DFT results

formula & space group & theory & result & measured \\
\hline
MoBa₃O₆ & R-3 & HSE06 & calculated least direct gap 3.79 eV & - \\
PdK₂ICl₄ & P2₁/c & r2SCAN & calculated least direct gap 0.42 eV; calculated band gap with spin-orbit coupling 0.40 eV & - \\
PbGeF₆ & R-3 & HSE06 & calculated least direct gap 7.53 eV & - \\
Au₃TeBr & P2₁/m & r2SCAN+rVV10 & calculated least direct gap 1.03 eV & - \\
ScNaO₂ & Fd-3m & HSE06 & calculated least direct gap 5.38 eV; density 3.61 g/cm³; energy above competing phases 16 meV/atom & - \\
BiSiS3 & P21/c & r2SCAN+rVV10 & calculated least direct gap 1.78 eV & - \\
Hg₂B₂O₅ & P2₁/m & HSE06 & calculated least direct gap 3.56 eV & - \\
Pt₂ZnMgO₆ & R3 & HSE06 & calculated least direct gap 3.72 eV & - \\
marcasite-type osmium diphosphide & - & r2SCAN & calculated least direct gap 1.20 eV & - \\
AlNaTe₂ & Pna2₁ & HSEsol & calculated least direct gap 3.23 eV; calculated band gap with spin-orbit coupling 2.95 eV; density 3.77 g/cm³; energy above competing phases 21 meV/atom & - \\
barium nickel tungstate & P-3m1 & r2SCAN+U & calculated least direct gap 3.15 eV & Ba2NiWO6 (Fm-3m): band gap 3.2 eV (powder, UV-visible diffuse reflectance) \\
Be₄SrO₅ & P1 & r2SCANh & calculated least direct gap 5.53 eV; density 3.54 g/cm³; energy above competing phases 22 meV/atom & - \\
K2S3O10 & C2 & PBE & calculated least direct gap 4.87 eV & - \\
Ca₂Cs₂BrCl₅ & I4/mmm & HSE06 & calculated least direct gap 6.39 eV & - \\
Cu2GaBS4 & I-4 & HSE06 & calculated least direct gap 3.08 eV & - \\
K2PtH4 & P4/mmm & HSE06 & calculated least direct gap 2.29 eV & - \\
CdCsSb & P6₃/mmc & HSEsol & calculated least direct gap 0.73 eV; density 5.18 g/cm³; energy above competing phases 17 meV/atom & - \\
HfThO₄ & I4₁/a & HSE06 & calculated least direct gap 6.65 eV & - \\
MnKAs & P4/nmm & HSE06 & calculated least direct gap 1.79 eV & - \\
AlCaGeH & P4/nmm & HSE06 & calculated least direct gap 0.17 eV & - \\
Sn₂GaNaS₆ & I-42d & HSE06 & calculated least direct gap 3.22 eV & - \\
AuTaCl7 & C2 & HSE06 & calculated least direct gap 2.35 eV & - \\
ordered Hg₀.₂Cd₀.₈Se & P3m1 & HSE06 & calculated least direct gap 0.95 eV & - \\
BeO & Fm-3m & r2SCAN & calculated least direct gap 9.69 eV & BeO (P63mc): band gap 10.59 eV (ground-state structure, not zinc-blende; at Γ) \\